Calculated properties

Measurements on GaSb (F-43m) find a bulk modulus of 57 GPa. According to MS2, zinc blende gallium antimonide has a bulk elastic modulus of 51 GPa.

When Y3Ga5O12 (Ia-3d) is measured, the bulk modulus is 175 GPa (garnet, single crystal, from measured elastic constants, Brillouin scattering). At the r2SCAN+D4 level, Y3Ga5O12 garnet shows a bulk elastic modulus of 179 GPa.

According to r2SCAN+D3, CsH2PO4 in P21/m has a bulk elastic modulus of 26 GPa.

Experiment gives LaS (Fm-3m) a bulk modulus of 89 GPa (powder, synchrotron X-ray diffraction in a diamond anvil cell). At the PBE+D3 level, rock salt lanthanum monosulfide in Fm-3m shows a bulk elastic modulus of 87 GPa.

In experiments on Dy (P63/mmc), the bulk modulus is 40.5 GPa (α, 298 K). At the vdW-DF3-opt2 level, hcp dysprosium in P6_3/mmc shows a bulk elastic modulus of 43 GPa.

In experiments on CdSiP2 (I-42d), the bulk modulus is 97 GPa (chalcopyrite). At the RPA level, CdSiP2 in I-42d (on the r2SCAN structure) shows a bulk elastic modulus of 86 GPa.

According to revTPSS, Al2SiO4(OH)2 in Pnma has a bulk elastic modulus of 155 GPa.

According to optB86b-vdW, molybdenum borocarbide (Mo2BC) in Cmcm has a bulk elastic modulus of 326 GPa.

According to vdW-DF-cx, half-Heusler TiCoSb in F-43m has a bulk elastic modulus of 155 GPa.

Experiment gives Ca2N (R-3m) a bulk modulus of 45 GPa (synchrotron powder XRD in a diamond-anvil cell at room temperature). According to r2SCAN+rVV10, Reuss's bound, as under hydrostatic pressure, Ca2N in R-3m has a bulk elastic modulus of 35 GPa.

When Pt (Fm-3m) is measured, the bulk modulus is 282.7 GPa (fcc, 300 K). According to vdW-DF3-opt2, face-centered cubic platinum has a bulk elastic modulus of 267 GPa.

At the revPBE+D3 level, chalcopyrite zinc germanium arsenide in I-42d shows a bulk elastic modulus of 70 GPa.

Experimentally, MnCO3 (R-3c) has a bulk modulus of 107 GPa (calcite structure, powder, 300 K, high-pressure energy-dispersive XRD). According to PBE+U, Reuss's bound, as under hydrostatic pressure, rhodochrosite (manganese carbonate) in R-3c has a bulk elastic modulus of 90 GPa.

As measured, Al2O3 (R-3c) has a bulk modulus of 254 GPa (corundum, polycrystal, 298 K). According to PET-OMat, Reuss's bound at 300 K, on a structure that the potential relaxed and DFT didn't, alpha-alumina in R-3c has a bulk elastic modulus of 221 GPa.

As measured, Ti5Si3 (P63/mcm) has a bulk modulus of 140 GPa (single crystal, Hill average of elastic constants measured by resonance). According to OFR2, pentatitanium trisilicide (Ti5Si3) in P6_3/mcm has a bulk elastic modulus of 149 GPa.

Experiment gives As4S3 (Pnma) a bulk modulus of 17 GPa (dimorphite, isothermal, static compression). According to vdW-DF2, dimorphite (tetraarsenic trisulfide) in Pnma has a bulk elastic modulus of 9 GPa.

In the lab, Ti2InC (P63/mmc) shows a bulk modulus of 148 GPa (MAX phase). According to rev-vdW-DF2, Ti2InC MAX phase has a bulk elastic modulus of 134 GPa.

When RhSb3 (Im-3) is measured, the bulk modulus is 95 GPa (skutterudite, powder, 298 K, Birch fit below 10 GPa, B0' fixed at 6, high-pressure XRD). According to RPBE, skutterudite rhodium triantimonide has a bulk elastic modulus of 82 GPa.

In the lab, CaO (Fm-3m) shows a bulk modulus of 114.7 GPa (lime, single crystal, 298 K, adiabatic). At the hybrid DFT (HSE06) level, rock-salt CaO in Fm-3m shows a bulk elastic modulus of 114 GPa.

When Re (P63/mmc) is measured, the bulk modulus is 372 GPa (hcp, earlier compression experiment). According to PBE+D3, hcp Re in P63/mmc has a bulk elastic modulus of 385 GPa.

In experiments on Ca3Cr2Si3O12 (Ia-3d), the bulk modulus is 162 GPa (uvarovite, powder, isothermal, static compression). At the hybrid DFT (HSE06) level, uvarovite garnet Ca3Cr2Si3O12 shows a bulk elastic modulus of 160 GPa.

As measured, InVO4 (Cmcm) has a bulk modulus of 69 GPa (powder, synchrotron X-ray diffraction in a diamond-anvil cell). According to vdW-DF-cx, indium vanadate (InVO4) in Cmcm has a bulk elastic modulus of 80 GPa.

At the optB88-vdW level, TiFe in Pm-3m shows a bulk elastic modulus of 198 GPa.

According to rev-vdW-DF2, chalcopyrite cadmium tin arsenide has a bulk elastic modulus of 50 GPa.

Experiment gives B4C (R-3m) a bulk modulus of 253.7 GPa (298 K). According to rVV10, rhombohedral boron carbide in R-3m has a bulk elastic modulus of 225 GPa.

At the r2SCAN0 level, GdCOB (Ca4GdO(BO3)3) in Cm shows a bulk elastic modulus of 112 GPa.

In experiments on BaFeSi4O10 (P4/ncc), the bulk modulus is 62 GPa (gillespite I (tetragonal), single crystal, isothermal, static compression). At the DFT (LDA) level, BaFeSi4O10 in P4/ncc shows a bulk elastic modulus of 94 GPa.

As measured, LiLuF4 (I41/a) has a bulk modulus of 85 GPa (scheelite, 298 K, Birch-Murnaghan fit, synchrotron powder XRD). According to vdW-DF2, lithium lutetium fluoride (LiLuF4) in I4_1/a has a bulk elastic modulus of 83 GPa.

Experiment gives CaMgSi2O6 (C2/c) a bulk modulus of 113 GPa (clinopyroxene, 298 K, adiabatic). According to optB88-vdW, diopside (calcium magnesium metasilicate) in C2/c has a bulk elastic modulus of 113 GPa.

According to DFT (LDA), Rb2CuCl4 in Cmce has a bulk elastic modulus of 31 GPa.

Experimentally, KBr (Fm-3m) has a bulk modulus of 15 GPa (adiabatic). At the optB86b-vdW level, rock salt potassium bromide shows a bulk elastic modulus of 16 GPa.

At the PET-OMAD, Reuss's bound at 300 K, on a structure that the potential relaxed and DFT didn't level, post-perovskite CaPtO3 shows a bulk elastic modulus of 149 GPa.